Computed values

Formula, Symmetry, System, Method, Remark, Result, expt.
FLaSe, "P6_3/mmc, No. 194", -, HSE, -, calculated Eg 2.6 eV, "band gap 2.81 eV (powder, diffuse reflectance)"
Ca6HfO8, "Fm-3m, No. 225", (2 1 0) slab, r²SCAN, -, E_surf 1.3 J m-2, -
Cd2HgS3, "Imm2, No. 44", -, r²SCAN, -, ΔEf -0.6 eV per atom, -
NSi3W5, "P6_3/mcm, No. 193", (0001) slab, r²SCAN, -, E_surf 1.8 J m-2, -
MgO3V, "Cmcm, No. 63", -, r²SCAN, without LO-TO splitting, ω_max(Γ) 993 1/cm, -
BHf4N3, "Pm-3m, No. 221", -, r²SCAN, -, D_calc 13.17 g/cc; energy relative to competing phases 0 meV/atom; cohesive energy 7.47 eV per atom; total DOS at the Fermi energy 0.26 per eV per atom, -
Al2Cu2S3Te, "C2, No. 5", "temperature: 600, carriers: holes, doping: 19", "AMSET, without screening, in r²SCAN with spin-orbit coupling", -, "μp at 600 K from AMSET 10 cm² V⁻¹ s⁻¹; Seebeck coefficient calculated with AMSET at 600 K and a hole concentration of 10¹⁹ cm⁻³ 474 uV/K; p-type PF_max (AMSET, 600 K) 10.2 μW/(cm K²)", -
Cs2O12TeW3, "P6_3, No. 173", -, "at 0 K, r²SCAN+rVV10", -, largest clamped electro-optic coefficient 11.21 pm/V; largest n³r at constant strain 82.7 pm/V; maximum clamped electro-optic figure of merit n³r/ε (ε along the field) 8.08 pm/V, -
AsKO6Te, "P312, No. 149", -, HSE, -, magnetic moment per atom 0.0 Bohr magnetons per atom, -
Co2GaHf, "Fm-3m, No. 225", -, "r²SCAN, for the best-conducting or the mean polarisation", above a zero of ε1 at 1.12 eV that is too damped to count, energy of the lowest-lying plasmon mode for the most conducting or the mean polarization 16.49 eV, -
Ca3Se2Te, "Immm, No. 71", (1 3 0) slab, r²SCAN+rVV10, -, E_surf 0.5 J m-2, -
In5Zn, "I4/mcm, No. 140", -, r²SCAN, -, shear modulus of elasticity 4 GPa; Young's modulus of elasticity 13 GPa, -